compound & symmetry & experimental value & method & result \\
\hline
calciotantite (CaTa4O11) & - & - & vdW-DF-cx & enthalpy of formation -3.05 eV per atom \\
antifluorite sodium selenide & Fm-3m, #225 & formation enthalpy -82 kcal/mol (CaF2 type, 298 K) & HSE06 & enthalpy of formation -1.18 eV per atom \\
YAg2 & I4/mmm, #139 & a = 3.701, c = 9.201 Å (MoSi2 type) & PBEsol & unit-cell edge length c 9.114 Å \\
Bi4GeTe7 & P-3m1, #164 & formation enthalpy -191 kJ/mol, or -0.165 eV/atom (quantitative DTA) & r2SCAN+D3 & enthalpy of formation -0.23 eV per atom \\